Calculated properties

Compound; Symmetry; Functional; Remark; Result; lab value
thenardite-type Cd2O4Si; -; GGA-PBE; -; formation energy -1.82 eV/atom; -
Y2Mo4O15; P21/c; HSEsol; -; formation energy -2.47 eV/atom; -
GeMnP2; I-42d; PBE+D3; "D3 may have made this false; in its own antiferromagnetic order"; net magnetic moment 0.00 μB/atom; -
TlPbI3; Cmcm; B3LYP; -; "lattice constant a 4.794 Å; lattice constant b 16.008 Å; lattice constant c 12.188 Å"; a = 4.625, b = 14.885, c = 11.857 Å (diffraction, on the paper's own axes)